ZrTi3Re8 in P3m1 by PET-OMat-S (machine-learned potential) -> V/N 16.7 Å³ per atom
rock-salt InN in Fm-3m, (001) facet, 9.3 Å film by PBEsol (remark: doubtful) -> E_vac − E_F 4.31 eV
Na3WMo2O6 in C2/m, (100) facet, 15.2 Å film by PBE -> surface energy 1.22 J m⁻²
Pd2GeSi in Pmn21, (100) surface, 5.2 Å film by rev-vdW-DF2 -> E_vac − E_F 4.76 eV
Ge2SSe in Pmc21, sheet, 2 layers by optB86b-vdW (remark: doubtful) -> E_vac − E_VBM 4.83 eV [experimental value: Ge2SSe (alloy, Pnma): ionisation energy = 5.6 eV (XPS)]
beta-Sn3N4 in P63/m, (10-10) facet, 7.6 Å film by PBEsol+D3(BJ) (remark: doubtful: it includes the strain energy of another functional's geometry) -> surface energy 1.56 J m⁻²
Ge5HfN8 in I-4, Ga substitutional on Ge (GaGe) (site 2 of 2), 1 in 10 by PBEsol (remark: doubtful) -> total magnetization of the cell 1 Bohr magnetons
zinc-blende HgSe in F-43m, Bi substitutional on Se (BiSe), 1 in 16 by PBEsol -> calculated E_gap (HOMO-LUMO) 0.000 eV
Ga3AlB2P6 in Cm by LDA (remark: doubtful: it includes the strain energy of another functional's geometry) -> mixing enthalpy with respect to R3m GaBP2 and R3m GaAlP2 -4.736 meV atom⁻¹
SnSiO4 in Cmmm, neutral Si vacancy defect (VSi), under +1.5% of biaxial strain in the (010) plane ({110} on the underlying tetragonal axes), 24-atom cell by mBJ -> total magnetization of the cell 4 Bohr magnetons, maximum spin magnetic moment on a single atom 0.605 Bohr magnetons
Sr2HfZrS2O4 in I4/m by LDA -> enthalpy of formation -3.02 eV/atom
Pb4Se3S in Pm-3m by PBE -> Hill-averaged shear modulus G_H 27.21 GPa, polycrystalline Young's modulus (Hill) 68.62 GPa, mixing enthalpy with respect to Fm-3m PbS and Fm-3m PbSe 9.247 meV atom⁻¹, Poisson's ratio (Voigt–Reuss–Hill average) 0.261, polycrystalline longitudinal sound velocity 3.296 km s⁻¹, aggregate shear-wave velocity V_S 1.874 km s⁻¹
BaFe2S3 in Cmcm, (110) facet, 20.3 Å film by PET-OMat-S (machine-learned potential) -> surface energy 0.19 J m⁻²
TaGe2Sb in R3m, (11-20) facet, 3.7 Å film by PBEsol -> conduction band minimum below the vacuum level 4.42 eV
GeSiO4 in Cmmm by MACE-MPA-0 (machine-learned potential) -> V/N 8.9 Å³ per atom
monoclinic InGaO3 in C2/m, (100) facet, 6.4 Å film by r2SCAN -> E_vac − E_VBM 7.01 eV
ScPb2NbO6 in Amm2, N substitutional on O (NO) (next to 2 Sc), 8.33% N by PBEsol -> unit-cell parameter a 8.044 Å, unit-cell edge length b 5.821 Å, c lattice constant 5.905 Å, mean distance between the dopant and its 2 nearest neighbours 2.208 Å, relative change in volume per atom 0.734 %
CdI2-type HfS2, sheet, 1 layer by PBEsol -> conduction band minimum below the vacuum level 5.32 eV
C49-TiSi2, Ga substitutional on Si (GaSi) (8-fold site), under +1.5% of biaxial strain in the (010) plane, 6.25% Ga by PBE -> density of states N(E) averaged over approximately E_F ± 0.4 eV 0.297 states/eV per atom
β-PtI2, (001) facet, 13.4 Å film by HSE06@PBE -> E_vac − E_VBM 6.37 eV
palmierite-type Ba3Nb2O8 in R-3m by LDA (remark: doubtful: it includes the strain energy of another functional's geometry) -> enthalpy of formation -3.20 eV/atom
CdHgTe2 in P3m1, (11-20) facet, 11.5 Å film by PBEsol -> conduction band minimum below the vacuum level 4.22 eV
InGa2N3 in Cm by PBE -> V/N 13.1 Å³ per atom
Ge4Se3S, sheet by PBE -> highest phonon frequency at q = 0 for the cell used in the calculation 292.4 cm^-1, mixing energy relative to isostructural GeSe and GeS sheets 3.514 meV atom⁻¹